Simulation summary

Crystal, Symmetry, Case, experiment, Method, Remark, Result
MnPt6In, Fm-3m, -, -, DFT (r2SCAN), -, average volume per atom 15.6 A^3/atom
K2Tl4(CO3)3, Cm, -, -, DFT (r2SCAN), -, high-frequency dielectric constant ε∞ (r2SCAN) 3.27
Mg2B2O5, P-1, -, -, DFT (r2SCAN), -, bulk modulus B0 129 GPa
natisite-type Li2TiSiO5, -, -, -, hybrid DFT (HSE06), -, average volume per atom 10.1 A^3/atom
Tl3Zn2F7, I4/mmm, -, -, DFT (r2SCAN), -, ΔHf -2.28 eV per atom
ThFe2Si2, Fmmm, spin-restricted, -, DFT (r2SCAN), -, ΔHf -0.25 eV per atom
PbCeBr6, P-31c, -, -, hybrid DFT (HSE06), -, calculated energy band gap 1.78 eV
ThTaB4, Cmmm, -, -, DFT (r2SCAN), -, calculated density 10.77 g/cm3; ΔE vs. competing phases 41 meV/atom; E_coh 7.10 eV per atom; DOS at the Fermi level 0.21 per eV per atom
Nd2FeAlO6, P2_1/m, -, -, r2SCAN+U, 4f levels left out, calculated energy band gap 2.81 eV
TlCr4VS8, Cm, -, -, DFT (r2SCAN), -, average volume per atom 18.6 A^3/atom
AgBi2O2I3, I4/mmm, -, -, hybrid DFT (HSE06), -, calculated energy band gap 0.00 eV
La3Ni2B2N3, I4/mmm, -, "density 6.942 g/cm³ (tetragonal, calculated from X-ray cell)", DFT-PBE, -, calculated density 7.00 g/cm3; ΔE vs. competing phases 6 meV/atom; E_coh 6.07 eV per atom; DOS at the Fermi level 0.42 per eV per atom
Ba5In5Pb, P-6m2, -, -, DFT (r2SCAN), -, ΔHf -0.63 eV per atom
KBeP, P-6m2, -, -, DFT (r2SCAN), -, ΔHf -0.56 eV per atom
Sr2Fe2O5, P4/mmm, transition: Néel, -, "r2SCAN+U fit to orders, mean field", -, mean-field Néel temperature T_N from energy mapping 1155 K
K4Ta3NbO12, R-3m, compare: mixture, -, PBE against the same mixture, -, PBE energy relative to the mixture of competing phases 28 meV/atom
LaBr3, R-3, -, "LaBr3 (P63/m): formation enthalpy -904.3 kJ/mol (298.15 K, quoted from Cordfunke and Konings' critical assessment)", r2SCAN+D4, -, ΔHf -2.21 eV per atom
Li2TaN2, P-3m1, -, -, DFT (r2SCAN), -, average volume per atom 9.2 A^3/atom
KTlF4, I4_1/a, -, -, DD-r2SCANH with spin-orbit coupling, -, calculated energy band gap 7.06 eV
TiCrAs2, P-6m2, -, -, DFT-PBEsol, -, calculated density 6.43 g/cm3; DOS at the Fermi level 0.44 per eV per atom
SmNi3Sn2, P6/mmm, -, -, DFT-PBE, -, average volume per atom 18.1 A^3/atom
PbPdO2, Imma, -, volume 15.05 Å³/atom (diffraction), hybrid DFT (HSE06), -, average volume per atom 15.2 A^3/atom
PbHgF4, Pmc2_1, -, -, optB86b-vdW, -, ΔHf -1.98 eV per atom
SrH2, Fm-3m, -, SrH2 (Pnma): formation enthalpy -43 kcal/mol (298 K), HSEsol, -, ΔHf -0.62 eV per atom